Computed values

C2S4F2 (P-1, No. 2) / PBE+D3 / volumetric mass density 2.03 g cm⁻³
PdFeLi3O5 (C2/m, No. 12) / r2SCAN+U / heat of formation -1.64 eV/atom
PdSrSi3 (I4mm, No. 107) / r2SCANh / magnetization M 0.00 μ_B/atom
Bi2YLi2K (P-3m1, No. 164) / r2SCAN meta-GGA / heat of formation -0.79 eV/atom
V2Cr3Li3S8 (P-3m1, No. 164), transition: Curie / r2SCAN fit to orders, Monte Carlo / Curie temperature from exchange parameters fitted to energies of magnetic configurations 244 K
GdBaCl5 (C2/c, No. 15) / r2SCAN+rVV10 / volumetric mass density 4.37 g cm⁻³ / energy relative to competing phases -6 meV per atom / atomisation energy per atom 4.72 eV/atom
MnAl3 (Pm-3m) / r2SCAN meta-GGA / volumetric mass density 3.81 g cm⁻³ / atomisation energy per atom 3.69 eV/atom / density of states at the Fermi level 0.406 per eV per atom; vs measured: MnAl3 (phase not stated): density 3.896 g/cm³ (X-ray)
TiFe6Co3 (P4/mmm) / GGA-PBE / heat of formation -0.11 eV/atom
NiMg2H4 (P-42m, No. 111) / r2SCAN meta-GGA / average volume per atom 9.1 A^3/atom; vs measured: NiMg2H4 (C2/m): volume 9.81 Å³/atom (diffraction)
Ho3NdS6 (P2_1/m, No. 11) / r2SCAN meta-GGA (remark: 4f moments left out) / magnetization M 0.00 μ_B/atom
rutile-type FeF2, transition: Néel / r2SCAN+U fit to orders / Curie-Weiss temperature from energy mapping -73 K / magnon band width W_mag (fit to spin configurations) 11 meV / magnon velocity from energy mapping 3.3 km/s; vs measured: Curie-Weiss temperature -117 K (body-centred tetragonal), highest magnon energy 9.79 meV (by inelastic neutron scattering)
Pt2Ir3B3 (P3m1, No. 156) / r2SCAN meta-GGA / magnetization M 0.00 μ_B/atom
LuYCl6 (Amm2) / r2SCAN+rVV10 / heat of formation -2.65 eV/atom
NiKO2 (C2/m, No. 12) / r2SCAN+rVV10 / volumetric mass density 4.68 g cm⁻³ / energy relative to competing phases 65 meV per atom / atomisation energy per atom 4.20 eV/atom
TaPbO3 (Fd-3m, No. 227) / GGA-PBE / average volume per atom 15.3 A^3/atom
FeMnBi2O6 (Pc, No. 7) / r2SCAN+U+rVV10 / average volume per atom 12.4 A^3/atom